hexagonal nickel(II) selenide [P6₃/mmc, #194] was studied in PBEsol, where its phonon-limited resistivity at 300 K equals 25.4 μΩ cm.

Within r²SCAN, omega-phase hafnium is found to have a phonon-limited resistivity at 300 K of 35.7 μΩ cm. Experimentally, Hf (P63/mmc) has a resistivity of 29.4 μΩ cm (273 K).

CsCl-type PdCu (uniaxially strained by +1% along [110]) was studied in PBEsol, where its phonon-limited resistivity at 300 K equals 4.5 μΩ cm. Experiment gives unstrained PdCu (Pm-3m) a resistivity of 5.48 μΩ cm (polycrystal, 295 K, resistometry).

epsilon-ZrH2 [I4/mmm] (at 16 GPa) was studied in r²SCAN, where its phonon-limited resistivity at 300 K equals 9.8 μΩ cm.

CuRhAl₂ [P4/mmm, #123] was studied in PBEsol, where its phonon-limited resistivity at 300 K equals 13.7 μΩ cm.

WTiN [R3m, #160] (cell parameters taken from WMoN) was studied in PBEsol, where its phonon-limited resistivity at 300 K equals 41.0 μΩ cm.

Pd [Fm-3m] (+2.4% uniaxial strain along [001]) was studied in PBEsol, where its phonon-limited resistivity at 300 K equals 8.5 μΩ cm. Experimentally, unstrained Pd (Fm-3m) has a resistivity of 10.8 μΩ cm (bulk value).

Within r²SCAN, RuAl₂ [P4/mmm, #123] is found to have a phonon-limited resistivity at 300 K of 8.0 μΩ cm.

Within PBEsol, TaW₂N₃ [P6̄2m, #189] is found to have a phonon-limited resistivity at 300 K of 21.2 μΩ cm.

Within r²SCAN, AlB2-type vanadium diboride is found to have a phonon-limited resistivity at 300 K of 8.1 μΩ cm. As measured, it has a resistivity of 16 μΩ cm.

Within r²SCAN, AuGa₂ [Fm3̄m, #225] (cell parameters taken from PtGa₂) is found to have a phonon-limited resistivity at 300 K of 11.5 μΩ cm. When unstrained AuGa2 (Fm-3m) is measured, the resistivity is 13 μΩ cm (295 K, quoted from Jan et al.).

CsAu₂ [P6/mmm, #191] was studied in PBEsol (remark: doubtful), where its phonon-limited resistivity at 300 K equals 15.0 μΩ cm.

Within PBEsol, RhIrAl₂ [P4/mmm, #123] is found to have a phonon-limited resistivity at 300 K of 5.6 μΩ cm.

hcp zinc [P6₃/mmc, #194] (10 GPa) was studied in r²SCAN, where its phonon-limited resistivity at 300 K equals 5.5 μΩ cm. When Zn (hexagonal, P63/mmc) at ambient pressure is measured, the resistivity is 5.99 μΩ cm (300 K).

Within r²SCAN, HfTaC₂ [P4/mmm, #123] (m/n superlattice, m = 1, n = 1) is found to have a phonon-limited resistivity at 300 K of 17.9 μΩ cm.

Within PBEsol, TaRhAl₂ [P4/mmm, #123] is found to have a phonon-limited resistivity at 300 K of 17.8 μΩ cm.

Within PBEsol, AlB2-type titanium diboride [P6/mmm, #191] (-1% (0001) biaxial strain) is found to have a phonon-limited resistivity at 300 K of 5.8 μΩ cm. As measured, unstrained TiB2 (P6/mmm) has a resistivity of 6.7 μΩ cm (single crystal, 298 K, 16.5 and 90 deg to growth axis).

Within PBEsol, WMoN [R3m, #160] is found to have a phonon-limited resistivity at 300 K of 31.8 μΩ cm.

TiAg [P3̄m1, #164] was studied in r²SCAN, where its phonon-limited resistivity at 300 K equals 110.8 μΩ cm.

Within PBEsol, B2 ScAg is found to have a phonon-limited resistivity at 300 K of 22.1 μΩ cm.

rock-salt titanium monocarbide [Fm3̄m, #225] was studied in r²SCAN, where its phonon-limited resistivity at 300 K equals 11.8 μΩ cm. Measurements on TiC (Fm-3m) find a resistivity of 60 μΩ cm (298 K).

TaMo2 [I4/mmm] was studied in PBEsol, where its phonon-limited resistivity at 300 K equals 3.9 μΩ cm.

Within PBEsol, VNbN₂ [P6̄m2, #187] (remark: doubtful) is found to have a phonon-limited resistivity at 300 K of 31.1 μΩ cm.

Within r²SCAN, copper (under biaxial strain of -2.25% in the (001) plane, other dimensions fixed) is found to have a phonon-limited resistivity at 300 K of 1.5 μΩ cm. In the lab, unstrained Cu (Fm-3m) shows a resistivity of 1.67 μΩ cm (pure copper).

Within r²SCAN, rock-salt tantalum monocarbide [Fm3̄m, #225] is found to have a phonon-limited resistivity at 300 K of 19.8 μΩ cm. Experiment gives it a resistivity of 30 μΩ cm (NaCl type).

Nb2Hf2C3 [I4/mmm] was studied in PBEsol, where its phonon-limited resistivity at 300 K equals 50.4 μΩ cm.

Within PBEsol, B2 ruthenium aluminide is found to have a phonon-limited resistivity at 300 K of 6.7 μΩ cm. In experiments on it, the resistivity is 14.3 μΩ cm (polycrystal, 300 K, van der Pauw).

Within PBEsol, B2 ZrRu (8 GPa) is found to have a phonon-limited resistivity at 300 K of 5.7 μΩ cm.

Within PBEsol, AlMo [Cmmm, #65] is found to have a phonon-limited resistivity at 300 K of 8.3 μΩ cm.

ZrTaC₂ [P4/nmm, #129] (m/n superlattice, m = 2, n = 2) was studied in PBEsol, where its phonon-limited resistivity at 300 K equals 22.0 μΩ cm.

Ti₂AlC MAX phase [P6₃/mmc, #194] (under biaxial strain of +1.5% in the (0001) plane, other dimensions fixed) was studied in PBEsol, where its phonon-limited resistivity at 300 K equals 12.1 μΩ cm. In the lab, unstrained Ti2AlC (P63/mmc) shows a resistivity of 22.6 μΩ cm (298 K, electrical conductivity).

TaTiC2 [P4/mmm] (1 + 1 superlattice) was studied in r²SCAN, where its phonon-limited resistivity at 300 K equals 15.3 μΩ cm.